Calculated properties

Crystal; Space group; experiment; Theory; Average volume per atom [Å3/atom]
HfN; P6_3/mmc; HfN (Fm-3m): volume = 11.53 Å³/atom (diffraction); GGA-PBEsol; 11